DFT results

LDA predicts that L12 AlZr₃ has a C33 of 164 GPa, a C44 of 81.3 GPa and a C66 of 81.3 GPa.
In experiments on FeGdO3 (Pnma), the bulk modulus is 182.9 GPa (orthorhombic perovskite, single crystal, high-pressure single-crystal X-ray diffraction). r2SCAN+rVV10 predicts that gadolinium orthoferrite (FeGdO₃) has a B_0 of 196 GPa.
r2SCAN+U gives inverse spinel CoGa₂O₄ [Imma] an atomic volume of 10 Å³ per atom.
PBE0 predicts that tetragonal O₄PY has a heat of formation of -3.2 eV/atom.
As measured, As2SnZn (I-42d) has a = 5.851, c = 11.703 Å (experimental value quoted from earlier work). revPBE predicts that chalcopyrite As₂SnZn has a unit-cell edge length a of 5.987 angstrom and a cell length c of 12.009 angstrom.
Experiment gives CaAl2Si2O7(OH)2·H2O (Cmcm) a formation enthalpy of -4869.1 kJ/mol for CaAl2Si2O7(OH)2(H2O) (lawsonite, 298 K). revTPSS predicts that orthorhombic CaAl₂Si₂O₇(OH)₂·H₂O [Cmcm] has a heat of formation of -2.4 eV/atom.
Experiment gives AlP (F-43m) an electronic permittivity of 7.54. RPBE predicts that zincblende AlP [F4̄3m] has an optical permittivity ε_opt of 7.97.
BLYP predicts that orthorhombic Cu₃K₃S₇Th₂ [Cmcm] has a unit-cell edge length a of 4.162 angstrom, a unit-cell parameter b of 14.721 angstrom and a cell length c of 25.265 angstrom.